[DFT (r2SCAN)] PdCuAuSn (Pmm2), -3.6% biaxial strain in the (100) plane: cell volume per atom = 15.9 Å3/atom
[DFT (PBEsol)] B2 ScAg (Pm-3m, #221): cell volume per atom = 19.4 Å3/atom [experiment: volume 19.86 Å³/atom (diffraction)]
[MACE-MPA-0 (machine-learned potential)] AlCu (Cmmm): cell volume per atom = 13.8 Å3/atom [experiment: AlCu (C2/m): volume 14.03 Å³/atom (diffraction)]
[PET-OMAD-S (machine-learned potential)] copper zinc germanide (Cu6ZnGe) (P-6m2, #187), -1% strain applied along the [0001] axis: cell volume per atom = 11.9 Å3/atom
[DFT (PBEsol)] CSiO4 (F-43m, #216): cell volume per atom = 13.3 Å3/atom
[DFT-LDA] Hf4SO7 (P1, #1), +2% strain applied along the [010] axis: cell volume per atom = 11.6 Å3/atom
[DFT (r2SCAN)] ordered Sn0.5Ge0.5O2 (Cmmm, #65), +3% (010) biaxial strain: cell volume per atom = 11.3 Å3/atom
[DFT (PBEsol)] potassium nickel selenide (KNi2Se2) (I4/mmm, #139): cell volume per atom = 19.2 Å3/atom [experiment: volume 20.49 Å³/atom (300 K, diffraction)]
[WC] In2NP (R3m), +2% biaxial strain in the (0001) plane: cell volume per atom = 21.2 Å3/atom
[PBE+D2] ZrCl4 (P2/c), at 1.5 GPa: cell volume per atom = 25.6 Å3/atom [experiment: ZrCl4 (P2/c) at ambient pressure: volume 27.82 Å³/atom (diffraction)]
[r2SCAN+D3(BJ)] InGa3S4 (P3m1): cell volume per atom = 22.6 Å3/atom
[EAM (force field)] TiAl2 (Fm-3m): cell volume per atom = 21.3 Å3/atom [experiment: TiAl2 (Cmmm): volume 16.09 Å³/atom (diffraction)]
[MACE-MPA-0 (machine-learned potential)] lithium silver iron telluride (LiAgFeTe2) (C2/m, #12), under 6 GPa (remark: not the ground state): cell volume per atom = 23.0 Å3/atom
[MACE-MPA-0 (machine-learned potential)] vacancy-ordered double perovskite Rb2PtBr6: cell volume per atom = 35.8 Å3/atom
[SevenNet-0 (machine-learned potential)] CuTlO2 (P63/mmc): cell volume per atom = 15.9 Å3/atom
[DFT (PBE)] Au3Cu3Sn2 intermetallic (P-6m2, #187), -1% (0001) biaxial strain: cell volume per atom = 17.5 Å3/atom
[DFT (PBE)] WC-type ZrTe, +1.5% (0001) biaxial strain: cell volume per atom = 24.5 Å3/atom [experiment: unstrained ZrTe (P-6m2): volume 23.68 Å³/atom (diffraction)]
[PBE+D3(BJ)] Mo3TaS6Se2 (P3m1, #156): cell volume per atom = 18.2 Å3/atom
[PET-OMat-S (machine-learned potential)] CoTiSn intermetallic (P63/mmc, #194): cell volume per atom = 15.7 Å3/atom [experiment: CoTiSn (F-43m): volume 17.97 Å³/atom (diffraction)]
[PET-OMat-S (machine-learned potential)] calcium niobium oxide (Ca3NbO4) (Pm-3m, #221): cell volume per atom = 13.4 Å3/atom
[DFT (PBE)] Ti3Al5 intermetallic (Pmmm, #47), -1.5% (001) biaxial strain: cell volume per atom = 15.7 Å3/atom
[PBE+D3] ordered InAs0.8Sb0.2 (Cm, #8): cell volume per atom = 30.6 Å3/atom
[GFN1-xTB (tight binding)] ZrWS3Se (P3m1, #156) (remark: doubtful: it relaxed to a cell whose proportions differ from the given one's by over 8%): cell volume per atom = 19.4 Å3/atom
[SevenNet-l3i5 (machine-learned potential)] MnFeGe4 (I422), -1% biaxial strain in the (100) plane: cell volume per atom = 14.5 Å3/atom